{"formula": "WMnCo2P2", "sg": "Pmn21", "case": "+3% biaxial strain in the (100) plane", "xc": "DFT-PBEsol", "average DOS within approximately ±0.4 eV of the Fermi level [states/eV per atom]": 0.719, "spin polarization near the Fermi level [%]": 5.37, "max. atomic spin moment ms [Bohr magnetons]": 2.839, "strain energy [meV/atom]": 17.56, "average of the two in-plane principal stresses (tension taken as positive) [GPa]": 8.007}
{"formula": "ordered Ta1.5Nb0.5O5", "sg": "Pmm2", "case": "+2% biaxial strain in the (100) plane", "xc": "PET-OMAD-S (machine-learned potential)", "mean atomic volume [Å^3/atom]": 12.8}
{"formula": "ordered Al0.5In1.5O3", "sg": "R3", "case": "R3 order with 50% unlike pairs", "xc": "DFT (LDA)", "mean atomic volume [Å^3/atom]": 11.3}
{"formula": "wurtzite InN", "case": "+1% biaxial strain in the (0001) plane", "xc": "DFT-PBEsol", "minimum optical phonon frequency ω_min at the Γ point (imaginary modes negative) [cm^-1]": 85.87}
{"formula": "TaSnSe4", "sg": "P2/m", "case": "+1.5% uniaxial strain along [001]", "xc": "PBE+D3(BJ)", "a-axis lattice constant [Å]": 5.868, "cell parameter along the b axis [Å]": 3.620, "c [Å]": 6.875, "mass per unit volume [g/cm³]": 7.000, "mean nearest-neighbour distance [Å]": 2.623, "shortest Se–neighbor distance in the first coordination shell [Å]": 2.591}
{"formula": "SrHF", "sg": "F-43m", "xc": "LAK", "mean atomic volume [Å^3/atom]": 16.6}
{"formula": "cubic SrZrO3", "xc": "DFT-PBE", "B0 [GPa]": 154, "lab value": "SrZrO3 (Pnma): bulk modulus 157 GPa (powder, quoted from McKnight et al. and Knight and Bull)"}
{"formula": "SrSnPb2", "sg": "P4/mmm", "xc": "DFT-PBE", "remark": "doubtful", "average DOS within approximately ±0.2 eV of the Fermi level [states/eV per atom]": 0.433, "Fermi-surface average of vF [10⁵ m/s]": 4.701}
{"formula": "HgTe", "sg": "P3221", "case": "at 2 GPa", "xc": "WC", "mean atomic volume [Å^3/atom]": 28.3, "lab value": "HgTe (F-43m) at ambient pressure: volume 33.70 Å³/atom (diffraction)"}
{"formula": "ordered Ge2.5Si0.5N4", "sg": "F-43m", "case": "-3% biaxial strain in the (001) plane", "xc": "GLLB-SC", "calculated smallest valence-to-conduction band gap at the same k-point [eV]": 3.461}
{"formula": "CrAlB3", "sg": "Cm", "xc": "DFT-PBE", "remark": "doubtful", "average DOS within approximately ±0.2 eV of the Fermi level [states/eV per atom]": 0.165}
{"formula": "CaZn2P2", "sg": "P-3m1", "case": "+1.5% biaxial strain in the (11-20) plane, other dimensions held", "xc": "GLLB-SC", "electron effective mass m* [m_e]": 0.32}
{"formula": "ordered Ge1.5Si1.5N4", "sg": "Pm", "case": "+1% biaxial strain in the (010) plane", "xc": "DFT-PBEsol", "longest N–neighbour distance in the first coordination sphere [Å]": 1.882, "out-of-plane strain normal to (010) [%]": -0.408}
{"formula": "MnFe2Ni3", "sg": "C2/m", "xc": "DFT-r2SCAN", "remark": "doubtful: it includes the strain energy of another functional's geometry", "heat of formation [eV/atom]": -0.08}
{"formula": "Co3NiCu3Zn", "sg": "P-6m2", "case": "at 4 GPa", "xc": "MACE-MPA-0 (machine-learned potential)", "mean atomic volume [Å^3/atom]": 11.3}
{"formula": "KScSn2O6", "sg": "Amm2", "xc": "revTPSS", "hole eff. mass (directional harmonic avg.) [m_e]": 1.599}